DFT results

Be2Co [Fd-3m]
functional: r²SCAN
largest local moment: 1.62 Bohr magnetons
volume magnetization μ0M: 0.70 T
unsigned degree of spin polarisation at EF: 60 %
E(lowest non-FM order) − E(FM): 11 meV per magnetic atom

Zr4Fe2N [Fd-3m]
functional: r²SCAN
largest local moment: 2.45 Bohr magnetons
volume magnetization μ0M: 0.00 T
unsigned degree of spin polarisation at EF: 0.00 %
E(lowest non-FM order) − E(FM): -38 meV per magnetic atom

Cd2Hg2MgTe5 [R3m]
functional: r2SCAN+rVV10
average volume per atom: 34 Å^3/atom

ordered ZnTe0.75S0.25 [Pmn2_1]
functional: r²SCAN
ρ_calc: 5.38 g/cc
energy above the convex hull of competing phases: 30 meV/atom
crystal binding energy relative to isolated atoms: 2.60 eV/atom

Sc4Sr3O9 [R3]
functional: r²SCAN
average volume per atom: 14 Å^3/atom

orthorhombic PtSi [Pnma]
functional: r²SCAN
net magnetic moment μ: 0.0 Bohr magnetons per atom

GaZnHf [P-6m2], gap: HSE06, wavelength: 365, period: 100, width: 30, height: 150
functional: Meep, on PBEsol
extinction ratio of the wire-grid polariser at a wavelength of 365 nm: 44.3 dB
WGP transmittance at 365 nm: 62 %

AuCd3 [Pm-3m], (111) surface
functional: r²SCAN
vacuum work function: 4.3 eV

Al2Ca3Sb4 [Pnnm]
functional: r²SCAN
formation enthalpy: -0.8 eV/atom

FeB-type HfSi
functional: r²SCAN
average volume per atom: 17 Å^3/atom
experiment: volume = 16.97 Å³/atom (diffraction)

Nb2NiMg2O8 [C2/c], temperature: 300
functional: HSE06
remark: without scattering by spins
lattice thermal conductivity along the most conductive direction at 300 K from the Boltzmann transport equation with HSE06: 6.51 W m⁻¹ K⁻¹
average lattice thermal conductivity without isotope scattering at 300 K from the Boltzmann transport equation using HSE06: 5.36 W m⁻¹ K⁻¹
300 K lattice thermal conductivity (LTC) along a from the Peierls–Boltzmann equation using HSE06: 4.71 W m⁻¹ K⁻¹
phononic thermal conductivity κph parallel to the crystallographic b axis at 300 K from the BTE at the HSE06 level: 4.97 W m⁻¹ K⁻¹
HSE06 lattice thermal conductivity κ_lat in the c direction at 300 K from the phonon Boltzmann equation: 6.34 W m⁻¹ K⁻¹

Ni2Co(PO4)2 [P21]
functional: r2SCAN+U
maximum longitudinal piezoelectric strain coefficient: 0.5 pC/N
e33,max: 0.08 C/m²
max. clamped-film piezoelectric constant e31,f: 0.22 C/m²
hydrostatic piezoelectric charge coefficient: 0.2 pC/N
minimum principal piezoelectric strain coefficient for a field along the polar axis: -0.76 pC/N
largest shear component of the piezoelectric tensor dij: 2.1 pC/N

Cr5B3 [I4/mcm], (001) surface plane, non-spin-polarized
functional: r²SCAN
vacuum work function: 4.8 eV
experiment: Cr5B3 (I4/mcm): work function = 2.74 eV (298 K)

Cr5O12 [Pbcn]
functional: r2SCAN+U
ρ_calc: 3.71 g/cc
energy above the convex hull of competing phases: 15 meV/atom

low-pressure Mg3BN3
functional: HSE06
calculated band gap: 2.6 eV

Sn3ZnZr5 [P6_3/mcm], (11-20) surface plane
functional: r²SCAN
E_surf: 1.7 J/m2

EuLi2GeSe4 [I-42m], (100) surface plane
functional: r²SCAN
E_surf: 0.4 J/m2

MgPt2 [Fd-3m], (111) surface
functional: r²SCAN
E_surf: 1.3 J/m2

GdTeBr [Pmmn]
functional: r²SCAN
formation enthalpy: -1.9 eV/atom

Al5Pt3Tb2 [Cmc2_1]
functional: r²SCAN
formation enthalpy: -1.1 eV/atom

CuPO4 [C2/c]
functional: HSE06
calculated Eg (direct): 2.27 eV

LaSeF [P6_3/mmc]
functional: Boltzmann equation in r2SCAN
r2SCAN coherence fraction κC/(κP + κC) at 300 K: 1.68 %
κL anisotropy (max/min) at 300 K from the r²SCAN phonon BTE: 1.08
minimum principal component of κph(300 K) from the BTE at the r²SCAN level: 4.91 W m⁻¹ K⁻¹
average frequency-normalised phonon broadening at 300 K at the r2SCAN level: 1.3 %
isotropic average of the lattice thermal conductivity tensor at 300 K (Boltzmann transport, r2SCAN meta-GGA): 5.18 W m⁻¹ K⁻¹

Mo2Si [I4/mcm]
functional: r2SCAN, harmonic
lowest zone-center optical phonon frequency from r2SCAN (imaginary modes shown as negative): 146 cm-1
r2SCAN frequency of the highest-lying Γ phonon before the LO-TO correction: 475 cm-1
r2SCAN frequency of the softest cell-doubling mode (imaginary shown as negative): 118 cm-1
r²SCAN minimum phonon frequency (negative if imaginary, otherwise set to 0): 0 cm-1
max. phonon freq. (r2SCAN): 493 cm-1
mean vibrational frequency from the r²SCAN functional: 247 cm-1

CdSbAs [R3m]
functional: HSE06, intrinsic part, bands filled at 300 K
spin Hall conductivity σSH from the HSE06 hybrid functional: 369 ħ/e S/cm
σSH (HSE06, spin ∥ spin current): 314 ħ/e S/cm